Calculated properties

At the EAM (force field) level, WPd2Ag in P4/mmm shows a volume of 16.4 Å³/atom.
At the LDA level, GaAl2N3 in P-3m1 (at 4 GPa) shows a volume of 8.3 Å³/atom.
At the SCAN level, Cu2Sn in Fm-3m shows a volume of 17.7 Å³/atom.
According to SevenNet-l3i5 (machine-learned potential), Al2Rh3Fe in P4/mmm (+3% uniaxial deformation along [100]) has a volume of 13.3 Å³/atom.
According to PET-OMAD-S (machine-learned potential), AgYS2 in C2/m has a volume of 22.4 Å³/atom.
According to HSE06, HfNi2Si2 in I4/mmm (at 15 GPa) has a volume of 12.5 Å³/atom.
According to r2SCAN+D3(BJ), TiSe3 in P21/m has a volume of 21.6 Å³/atom.
According to PBEsol, NiV in P4/mmm has a volume of 11.5 Å³/atom.
At the rigid-ion Morse (force field) level, Ba2GeO4 in I4/mmm (+1% uniaxial deformation along [001]) shows a volume of 14.7 Å³/atom.
According to TPSS, BeGeSb2 in I-42d has a volume of 25.8 Å³/atom.
At the HISS level, GaCd2LiO4 in I-42m shows a volume of 13.4 Å³/atom.
At the PET-OMat-S (machine-learned potential) level, Fe2TlNaS4 in Cm (remark: not the ground state) shows a volume of 22.4 Å³/atom.
As measured, PbTe (Fm-3m) has a volume of 33.61 Å³/atom (298 K, diffraction). According to SG4, rock-salt PbTe has a volume of 33.1 Å³/atom.
At the PET-OMat-S+D3(BJ) (machine-learned potential) level, BaRbSb in P4/nmm shows a volume of 49.9 Å³/atom.
According to LDA, SrYIn4 in I-4m2 has a volume of 27.7 Å³/atom.
At the HSE06 level, Pt2PdPbO6 in Cmmm shows a volume of 12.3 Å³/atom.
At the HSE03 level, AuRuNb6 in Pm-3 shows a volume of 17.1 Å³/atom.
Measurements on unstrained MnCo2Si (Fm-3m) find a volume of 11.09 Å³/atom (diffraction). According to r²SCAN, Heusler MnCo2Si in Fm-3m (-0.5% biaxial strain in the (001) plane) has a volume of 10.8 Å³/atom.
At the PET-OMAD-S (machine-learned potential) level, HgMgS2 in R3m shows a volume of 23.9 Å³/atom.
According to PBEsol, InGa3Sb4 in Cm has a volume of 30.0 Å³/atom.
As measured, Ni3Ti (P63/mmc) has a volume of 11.67 Å³/atom (diffraction). According to SCAN, L12 Ni3Ti in Pm-3m has a volume of 11.2 Å³/atom.
At the HSE06 level, AuIn4SbAs4 in Imm2 shows a volume of 28.8 Å³/atom.
At the r²SCAN level, Hg4Se3S in Amm2 shows a volume of 30.1 Å³/atom.
According to HSE06, InAl3Se4 in Pm-3m has a volume of 21.4 Å³/atom.